Calculations on β-pyrochlore KOs2O6 with optB88-vdW yield a lattice constant a of 10.161 Å. As measured, it has a = 10.107 Å.
Calculations on lithium metagermanate (Li2GeO3) (Cmc2_1) with r2SCAN meta-GGA yield a lattice constant a of 9.583 Å, a lattice constant b of 5.449 Å and a lattice constant c of 4.852 Å. Experiment gives it a = 9.634, b = 5.481, c = 4.843 Å (diffraction, on the paper's own axes).
With RPBE, we obtain for LiIO3 (P63) a lattice constant a of 5.723 Å and a lattice constant c of 5.656 Å. Experiment gives it a = 5.482, c = 5.171 Å (α, 298 K).
With DFT (PBE), we obtain for trigonal Te (P3121) a lattice constant a of 4.510 Å and a lattice constant c of 5.958 Å. When Te (P3121) is measured, a = 4.456, c = 5.927 Å (A8, 298 K).
With vdW-DF2, we obtain for LiBa4Ga5Se12 (P-421c) a lattice constant a of 14.173 Å and a lattice constant c of 6.738 Å. Experimentally, LiBa4Ga5Se12 (P-421c) has a = 13.591, c = 6.515 Å (93 K, diffraction).
With rev-vdW-DF2, we obtain for Ni3Sn4 (C2/m) a lattice constant a of 12.251 Å, a lattice constant b of 4.063 Å, a lattice constant c of 5.244 Å and a cell angle β of 104.89 degrees. Experimentally, Ni3Sn4 (C2/m) has a = 12.214, b = 4.06, c = 5.219 Å (diffraction, on the paper's own axes).
Calculations on Bi12GeO20 (I23) with rev-vdW-DF2 yield a lattice constant a of 10.196 Å. In the lab, it shows a = 10.145 Å.
Calculations on zinc tantalate (ZnTa2O6) (P4_2/mnm) with PBE+D3 yield a lattice constant a of 4.765 Å and a lattice constant c of 9.214 Å.
Calculations on thallium(I) sulfide (Tl2S) (R3) with HSE06+D3 yield a lattice constant a of 12.014 Å and a lattice constant c of 17.924 Å. In experiments on it, a = 12.12, c = 18.175 Å (X-ray diffraction).
Calculations on sursassite Mn2Al3Si3O11(OH)3 with revTPSS yield a lattice constant a of 8.679 Å, a lattice constant b of 5.767 Å, a lattice constant c of 9.714 Å and a cell angle β of 109.14 degrees.
Calculations on hexagonal close-packed thulium with HSE06 hybrid DFT yield a lattice constant a of 3.551 Å and a lattice constant c of 5.715 Å. In experiments on Tm (P63/mmc), a = 3.537, c = 5.558 Å (hexagonal).
With SCAN, we obtain for AgAsSe2 (R-3m) a lattice constant a of 3.885 Å and a lattice constant c of 19.506 Å. Experiment gives AgAsSe2 (R-3m) a = 3.915, c = 20.376 Å (diffraction).
With AM05, we obtain for Rb3Sb2Br9 (P-3m1) a lattice constant a of 7.981 Å and a lattice constant c of 9.740 Å. Experimentally, Rb3Sb2Br9 (P-3m1) has a = 7.939, c = 9.718 Å (diffraction).
With vdW-DF-cx, we obtain for gadolinium gallium garnet (Gd3Ga5O12) (Ia-3d) a lattice constant a of 12.384 Å. Experiment gives it a = 12.383 Å (garnet, single crystal, Czochralski-grown, slightly contaminated during growth).
Calculations on hexagonal chromium monohydride with HSE06+D3 yield a lattice constant a of 2.874 Å and a lattice constant c of 4.640 Å. As measured, CrH (P63/mmc) has a = 2.719, c = 4.433 Å (powder, 8 K, neutron diffraction).
With DFT (PBEsol), we obtain for cotunnite (PbCl2) (Pnma) a lattice constant a of 7.545 Å, a lattice constant b of 4.487 Å and a lattice constant c of 9.074 Å. Experimentally, it has a = 7.605 Å (compiled crystal data, on the paper's own axes).
Calculations on Tl3CuNb2Se12 (P2_1/c) with HSEsol yield a lattice constant a of 9.683 Å, a lattice constant b of 13.298 Å, a lattice constant c of 16.726 Å and a cell angle β of 118.35 degrees.
Calculations on tetragonal sodium thiophosphate (P-42_1c) with r²SCAN+rVV10 yield a lattice constant a of 6.870 Å and a lattice constant c of 7.051 Å. In the lab, Na3PS4 (P-421c) shows a = 6.956, c = 7.088 Å (tetragonal, powder XRD).
With PBE+D3, we obtain for pyrite-type NiSe2 (Pa-3) (remark: D3 may have made this false) a lattice constant a of 5.854 Å. Experimentally, it has a = 5.96 Å (powder).
With DFT (PBE), we obtain for L12 ScPt3 a lattice constant a of 4.005 Å. In the lab, it shows a = 3.954 Å (Cu3Au type).
With PBE+U, we obtain for tungsten hexachloride (WCl6) (R-3) a lattice constant a of 6.929 Å and a lattice constant c of 18.211 Å. In the lab, it shows a = 6.088, c = 16.68 Å (α).
Calculations on Bi3O4Cl (C2/c) with r²SCAN+rVV10 yield a lattice constant a of 19.224 Å, a lattice constant b of 5.647 Å, a lattice constant c of 5.676 Å and a cell angle β of 105.95 degrees.
With vdW-DF-cx, we obtain for Li2In2SiS6 (Cc) a lattice constant a of 12.065 Å, a lattice constant b of 6.994 Å, a lattice constant c of 12.054 Å and a cell angle β of 110.23 degrees. As measured, it has a = 12.074, b = 7.022, c = 12.08 Å (single crystal, 296 K, single-crystal diffraction, on the paper's own axes).
Calculations on YAg (Pm-3m) with r2SCAN meta-GGA yield a lattice constant a of 3.626 Å. Measurements on it find a = 3.619 Å (300 K).